Relaxed structures from a DFT study of C on Se's site in As2Se3 (C2/m)

They can include metastable forms and reference structures, such as a clean host or a free molecule. Learned potentials proposed many of the starting structures, and made any amorphous part.

A periodic cell (As20CSe29, charge +2), relaxed in r2SCAN+rVV10 with forces of up to 0.11 eV/Å left:
50
Lattice="-0.8078 0 9.4708 6.8407 -9.333 0.0162 6.8407 9.333 0.0162" pbc="T T T"
Se 5.244 -1.971 0.118
Se 4.822 -5.596 0.322
Se 11.868 0.025 0.322
Se 5.118 5.715 0.253
Se 5.528 2.149 0.781
As 2.787 -1.793 1.043
As 9.558 -3.672 1.171
As 9.472 0.029 1.255
As 9.387 3.799 1.413
As 3.012 1.852 1.48
Se 7.218 -7.436 2.556
Se 7.047 -0.234 2.636
Se 6.753 3.438 2.636
Se 7.146 -3.874 2.734
Se 7.047 7.576 2.756
Se 3.456 -3.753 3.043
Se 3.546 -0.07 3.097
Se 10.142 1.897 3.147
Se 10.302 -1.895 3.358
Se 3.54 3.706 3.417
As 1.288 0 4.004
As 7.867 1.69 3.97
As 7.95 -5.704 4.119
As 8.046 -1.949 4.125
As 8.181 5.871 4.164
As 4.863 2.29 5.027
As 11.61 0.101 5.336
As 4.789 5.838 5.288
As 4.783 -5.567 5.388
Se 2.274 -2.096 5.957
As 4.742 -1.683 6.175
Se 9.399 0.025 6.297
Se 2.849 1.649 6.263
Se 9.344 3.656 6.283
Se 9.474 -3.782 6.387
Se 5.896 3.874 6.513
Se 5.761 -7.418 6.728
Se 5.753 7.625 6.737
Se 5.742 -3.844 6.881
C 4.463 -1.054 7.95
As 3.093 -4.007 8.074
As 10.257 -1.733 8.136
As 3.49 3.989 8.139
As 10.122 1.812 8.175
As 3.791 0.646 8.254
Se 1.455 0.143 9.026
Se 8.028 -5.54 9.149
Se 7.787 1.691 9.101
Se 7.727 5.612 9.117
Se 7.851 -1.921 9.168

A periodic cell (As20CSe29, charge +1, atomic moments summing to 0.6 μB), relaxed in r2SCAN+rVV10 with forces of up to 0.10 eV/Å left:
50
Lattice="-0.8078 0 9.4708 6.8407 -9.333 0.0162 6.8407 9.333 0.0162" pbc="T T T"
Se 5.337 -2.073 0.226
Se 5.09 5.631 0.243
Se 4.928 -5.663 0.342
Se 11.913 0.025 0.389
Se 5.26 1.936 0.503
As 9.315 -3.642 1.225
As 2.843 -1.857 1.152
As 2.893 1.785 1.336
As 9.519 0.052 1.353
As 9.417 3.757 1.418
Se 7.063 -3.656 2.418
Se 7.04 -0.001 2.557
Se 7.219 7.442 2.647
Se 7.18 -7.541 2.702
Se 7.01 3.735 2.714
Se 3.519 -3.74 3.064
Se 3.557 -0.069 3.092
Se 10.164 1.895 3.241
Se 10.155 -1.856 3.302
Se 3.577 3.74 3.313
As 7.848 -1.894 3.931
As 1.328 -0.065 4.038
As 7.857 1.863 4.005
As 8.083 -5.83 4.2
As 8.24 5.791 4.194
As 4.487 2.238 5.078
As 4.783 5.773 5.344
As 4.856 -5.586 5.409
As 11.646 0.034 5.353
Se 2.223 2.06 5.968
Se 2.498 -2.004 6.105
As 4.91 -1.701 6.3
Se 9.461 0.004 6.321
Se 9.408 3.677 6.307
Se 9.431 -3.666 6.406
Se 5.729 3.814 6.508
Se 5.826 -7.456 6.706
Se 5.856 7.553 6.71
Se 5.832 -3.92 6.943
As 3.797 0.643 8.018
C 4.55 -1.082 8.126
As 3.213 -4.039 8.153
As 10.318 -1.793 8.21
As 10.171 1.758 8.211
As 3.342 4.011 8.161
Se 1.531 0.104 8.929
Se 7.925 -1.833 9.119
Se 7.84 1.757 9.13
Se 7.878 -5.546 9.183
Se 7.801 5.541 9.165

A periodic cell (As20CSe29, charge -2), relaxed in r2SCAN+rVV10 with forces of up to 0.18 eV/Å left:
50
Lattice="-0.8078 0 9.4708 6.8407 -9.333 0.0162 6.8407 9.333 0.0162" pbc="T T T"
Se 5.066 -5.531 0.266
Se 5.093 -1.924 0.432
Se 11.943 0.031 0.364
Se 5.084 5.578 0.411
Se 5.099 1.673 0.46
As 2.591 -1.84 1.211
As 9.578 -3.845 1.299
As 9.61 0.038 1.389
As 9.364 3.855 1.379
As 2.758 1.468 1.535
Se 6.985 -7.391 2.54
Se 7.078 -3.778 2.685
Se 7.16 -0.068 2.654
Se 7.116 3.636 2.692
C 2.862 -0.061 2.923
Se 6.972 7.447 2.892
Se 3.5 -3.715 3.161
Se 10.29 1.858 3.302
Se 3.413 3.591 3.328
Se 10.267 -1.924 3.358
As 1.183 0.051 3.934
As 7.965 -5.683 4.017
As 4.18 -0.875 3.963
As 8.013 1.867 4.042
As 8.005 -1.909 4.082
As 8.288 5.918 4.39
As 11.616 -0.025 5.421
As 4.866 5.555 5.425
As 4.963 -5.589 5.498
As 4.998 1.839 5.576
Se 2.626 -1.661 5.719
Se 9.518 3.728 6.306
Se 9.508 -3.819 6.426
Se 9.431 -0.046 6.413
Se 2.725 1.842 6.41
Se 5.839 7.445 6.748
Se 5.83 -7.568 6.789
Se 5.797 -3.78 6.818
Se 5.934 3.784 6.794
Se 5.853 0.057 6.952
As 3.647 -3.804 8.153
As 10.203 1.856 8.218
As 3.332 3.714 8.199
As 10.271 -1.892 8.274
As 3.695 0.017 8.255
Se 7.924 -5.606 9.171
Se 0.987 -0.05 9.212
Se 7.876 1.795 9.23
Se 7.936 -1.914 9.275
Se 7.766 5.609 9.285
